{"formula": "Y3Sc2InN6", "case": "(010) film, about 7 Å thick ({110} on the underlying tetragonal axes)", "xc": "AM05", "ionization energy [eV]": 3.00}
{"formula": "trigonal GaAlN2 (gallium aluminum nitride)", "sg": "P3m1", "case": "(11-20) surface plane, 9.5-Å-thick slab", "xc": "DFT (r2SCAN)", "electron affinity [eV]": 3.33}
{"formula": "wurtzite CdTe", "xc": "DFT (PBE)", "theoretical band gap [eV]": 0.61, "lab value": "CdTe (P63mc): band gap 1.47 eV (film, UV-Vis absorption)"}
{"formula": "(100) FeB-type TiSi surface", "sg": "Pnma", "case": "16.3-Å-thick slab", "xc": "DFT (r2SCAN)", "work function [eV]": 2.85}
{"formula": "rock-salt AgCl", "xc": "DFT (r2SCAN)", "volume [Å³/atom]": 21.3, "lab value": "volume 21.33 Å³/atom (diffraction)"}
{"formula": "orthorhombic Pt3ZnS5O", "sg": "Amm2", "xc": "DFT (r2SCAN)", "remark": "doubtful: it includes the strain energy of another functional's geometry", "energy of formation [eV/atom]": -0.47}
{"formula": "(111) Au surface", "case": "14.1-Å-thick slab", "xc": "DFT (PBE)", "remark": "doubtful: it includes the strain energy of another functional's geometry", "surface energy [J/m2]": 0.62, "lab value": "Au (Fm-3m): mean surface energy 1.4 J/m² (solid-vapor)"}
{"formula": "cubic SrPd3O4 (strontium palladium oxide)", "sg": "Pm-3n", "case": "point defect N(O), substitution level 1/16", "xc": "DFT (PBEsol)", "density of states within about 0.4 eV of the Fermi level [states/eV per atom]": 0.303}
{"formula": "monoclinic AlGa3B2P6", "sg": "Pm", "case": "neutral point defect P(Ga) (site 2 of 3), 24-site supercell", "xc": "DFT (PBE)", "mean outward shift of the defect site's first shell of neighbours [Å]": -0.012, "largest shift of a host atom [Å]": 0.173}
{"formula": "NiAl6", "sg": "R-3m", "case": "(11-20) surface, 7.0 Å film", "xc": "DFT-LDA", "density of states within about 0.2 eV of the Fermi level [states/eV per atom]": 0.443}
{"formula": "tetragonal SrZrB4C4", "sg": "P4/m", "xc": "DFT-LDA", "density of states within about 0.4 eV of the Fermi level [states/eV per atom]": 0.116}
{"formula": "monoclinic ZrTiSi2 (zirconium titanium silicide)", "sg": "P21/m", "case": "(010) surface plane, 5.5-Å-thick slab", "xc": "PW91", "work function [eV]": 3.89}
{"formula": "triclinic intermetallic CoAl7", "sg": "P-1", "case": "point defect Ni(Co), substitution level 1/4", "xc": "DFT (PBE)", "density of states within about 0.4 eV of the Fermi level [states/eV per atom]": 0.441}
{"formula": "L12 Ni3Fe", "sg": "Pm-3m", "case": "neutral point defect H(i), 32-atom host supercell, Ni-rich regime", "xc": "DFT (PBEsol)", "defect formation energy [eV]": -0.07}
{"formula": "(010) alpha-ZrSi surface", "sg": "Pnma", "case": "3.8-Å-thick slab", "xc": "DFT (r2SCAN)", "density of states within about 0.2 eV of the Fermi level [states/eV per atom]": 0.487}
{"formula": "ZrN", "sg": "P63/mmc", "case": "neutral O interstitial, 36-atom cell, Zr-rich", "xc": "DFT (PBE)", "defect formation energy [eV]": -0.61}